{"formula": "Al2Eu3Ge4O14", "sg": "P321, no. 150", "xc": "PBE+U", "calculated E_CBM − E_VBM over the mesh k-points only (may exceed the true Eg, taken as 0 if below 0.1 eV) [eV]": 0.37}
{"formula": "NbAs", "sg": "I41md", "xc": "r2SCAN", "V/N [A^3/atom]": 17.6, "expt.": "volume 17.39 Å³/atom (diffraction)"}
{"formula": "GaScO3", "sg": "R32, no. 155", "xc": "PBEsol+D3(BJ)", "calculated energy band gap [eV]": 3.99}
{"formula": "beta-HgS", "xc": "PBE+D3", "remark": "without LO-TO splitting", "highest-frequency Γ mode without LO–TO splitting [1/cm]": 176, "expt.": "HgS (F-43m): highest zone-centre phonon 177 cm⁻¹ (film, optical spectra)"}
{"formula": "h-BN", "case": "(0001) in-plane biaxial strain of -1%", "xc": "rev-vdW-DF2", "calculated lowest direct bandgap [eV]": 3.610, "expt.": "BN (hexagonal (layered), P63/mmc): smallest direct gap 6.42 eV (film, 300 K, photocurrent excitation spectroscopy)"}
{"formula": "SnSi2Ge3", "sg": "I-4m2, no. 119", "xc": "PBEsol", "lattice parameter a [Å]": 4.044, "c-axis length [Å]": 17.20, "volumetric mass density [g/cm³]": 4.637, "average nearest-neighbor distance [Å]": 2.450, "shortest bond length from Si to its first coordination sphere [Å]": 2.420, "distance from Si to its farthest first-shell neighbor [Å]": 2.431}
{"formula": "PtRb2Cl4", "sg": "P4/mmm, no. 123", "xc": "PBE", "formation enthalpy [eV atom⁻¹]": -1.42}
{"formula": "ordered Hf0.6Zr0.4Se2", "sg": "P-3m1, no. 164", "xc": "r2SCAN+rVV10", "hole effective mass (harmonic mean over directions) [m_e]": 0.323}
{"formula": "galena (PbS)", "sg": "Fm-3m, no. 225", "case": "(001) in-plane biaxial strain of +1.5%", "xc": "optB86b-vdW", "calculated lowest direct bandgap [eV]": 0.477, "expt.": "unstrained PbS (rocksalt, Fm-3m): smallest direct gap 0.41 eV (300 K)"}
{"formula": "Ni3Pt4Fe7", "sg": "Pm, no. 6", "xc": "EAM (force field)", "Voigt–Reuss–Hill shear modulus [GPa]": 42.54, "E_VRH [GPa]": 117.8, "νH": 0.385, "polycrystalline P-wave velocity [km/s]": 4.125, "polycrystalline shear wave velocity [km/s]": 1.784, "θD from the mean sound velocity [K]": 262.4}
{"formula": "AlAgSSe", "sg": "Cc, no. 9", "case": "(010) in-plane biaxial strain of +0.75%", "xc": "PBEsol+D3(BJ)", "CBM effective mass [m_e]": 0.17}
{"formula": "Ru2N", "sg": "P42/mnm", "xc": "PET-OMat-S (machine-learned potential)", "formation enthalpy [eV atom⁻¹]": 0.42}
{"formula": "anatase-type SnO2", "case": "(100) plane strained biaxially by -4.5%, remaining dimensions unchanged", "xc": "PET-OMAD-S (machine-learned potential)", "energy relative to the unstrained structure [meV/atom]": 70.37, "mean in-plane stress (negative in compression) [GPa]": -20.39}
{"formula": "PtVSe4", "sg": "P2/m, no. 10", "xc": "LDA", "remark": "doubtful: it includes the strain energy of another functional's geometry", "formation enthalpy [eV atom⁻¹]": -0.44}
{"formula": "MgGaAlO4", "sg": "Imma", "case": "+1% biaxial strain in the (001) plane", "xc": "PBE", "distance from Al to its farthest first-shell neighbor [Å]": 1.968, "strain perpendicular to the (001) plane [%]": -1.156}
{"formula": "zinc-blende HfC", "sg": "F-43m, no. 216", "xc": "PBEsol", "formation enthalpy [eV atom⁻¹]": -0.29, "expt.": "HfC (NaCl type, Fm-3m): formation enthalpy -219 kJ/mol"}
{"formula": "Fe2PtNi9", "sg": "P4/mmm", "case": "+3% biaxial strain in the (100) plane", "xc": "EAM (force field)", "energy relative to the unstrained structure [meV/atom]": 8.645, "mean in-plane stress (negative in compression) [GPa]": 3.593}
{"formula": "Th2SbN2", "sg": "I4/mmm, no. 139", "xc": "PBEsol", "calculated energy band gap [eV]": 0.00}
{"formula": "fluorite-type PtAl2", "sg": "Fm-3m", "xc": "r2SCAN", "c44 [GPa]": 50.73, "νH": 0.358, "polycrystalline P-wave velocity [km/s]": 5.021, "polycrystalline shear wave velocity [km/s]": 2.359, "θD from the mean sound velocity [K]": 306.7}
{"formula": "AlCuTi2", "sg": "P4/mmm, no. 123", "case": "(001) plane strained biaxially by +1%, remaining dimensions unchanged", "xc": "PBEsol", "electronic density of states near the Fermi level (within about 0.2 eV) [states/eV per atom]": 0.996}
{"formula": "Bi3Sr4", "sg": "I-43d, no. 220", "case": "strained +3.6% in shear between [110] and [001]", "xc": "PBE", "remark": "doubtful", "electronic density of states near the Fermi level (within about 0.4 eV) [states/eV per atom]": 0.559}
{"formula": "MoTaSe4", "sg": "Pmmn, no. 59", "case": "(010) in-plane biaxial strain of -1.5%", "xc": "PBE+D3(BJ)", "remark": "doubtful", "electronic density of states near the Fermi level (within about 0.4 eV) [states/eV per atom]": 0.494}
{"formula": "PbZnEr", "sg": "F-43m, no. 216", "case": "(001) in-plane biaxial strain of +3%", "xc": "PBEsol", "remark": "not the ground state", "total magnetic moment per atom [μB per atom]": 0.78}
{"formula": "ordered Ge0.5Sn0.5MoTe3", "sg": "R3, no. 146", "case": "(0001) plane strained biaxially by -1.5%, remaining dimensions unchanged", "xc": "rev-vdW-DF2", "average nearest-neighbor distance [Å]": 2.748, "shortest bond length from Sn to its first coordination sphere [Å]": 3.001, "distance from Sn to its farthest first-shell neighbor [Å]": 3.690}
{"formula": "WNbS3Se", "sg": "P3m1, no. 156", "xc": "PBE+D3(BJ)", "V/N [A^3/atom]": 18.5}
{"formula": "SnIn3Ag3Sb", "sg": "Pm, no. 6", "case": "(010) in-plane biaxial strain of -1.2%", "xc": "PET-OMAD-S (machine-learned potential)", "V/N [A^3/atom]": 22.6}
{"formula": "trigonal Te", "xc": "LDA", "V/N [A^3/atom]": 32.1, "expt.": "volume 33.94 Å³/atom (diffraction)"}
{"formula": "ordered Ga0.2Sc0.8N", "sg": "I4/m, no. 87", "xc": "PBEsol", "minimum optical phonon frequency ω_min at the Γ point (imaginary modes negative) [1/cm]": 102.0, "average ε∞": 10.68}
{"formula": "CrHf4N5", "sg": "I4/m, no. 87", "case": "(001) in-plane biaxial strain of -3%", "xc": "PBE", "total magnetic moment per atom [μB per atom]": 0.23}
{"formula": "ordered Hf0.25Ti0.75Ge0.5Si1.5", "sg": "P2, no. 3", "case": "(001) in-plane biaxial strain of -0.75%", "xc": "PBE", "lattice parameter a [Å]": 4.894, "b-axis length [Å]": 8.405, "c-axis length [Å]": 5.023, "volumetric mass density [g/cm³]": 5.847, "average nearest-neighbor distance [Å]": 2.597, "shortest bond length from Si to its first coordination sphere [Å]": 2.576}
{"formula": "Zn2Mg5O7", "sg": "C2/m, no. 12", "case": "under uniaxial strain of +4.5% in the [010] direction", "xc": "rigid-ion Morse (force field)", "energy relative to the unstrained structure [meV/atom]": 11.55, "longitudinal stress in uniaxial tension (+) or compression (−) [GPa]": 8.043}
{"formula": "ZnCoPb2S4", "sg": "P4/mmm, no. 123", "xc": "optB86b-vdW", "electronic density of states near the Fermi level (within about 0.2 eV) [states/eV per atom]": 0.575, "spin polarisation near the Fermi level [%]": -73.01, "largest on-site spin moment [Bohr magnetons]": 1.355}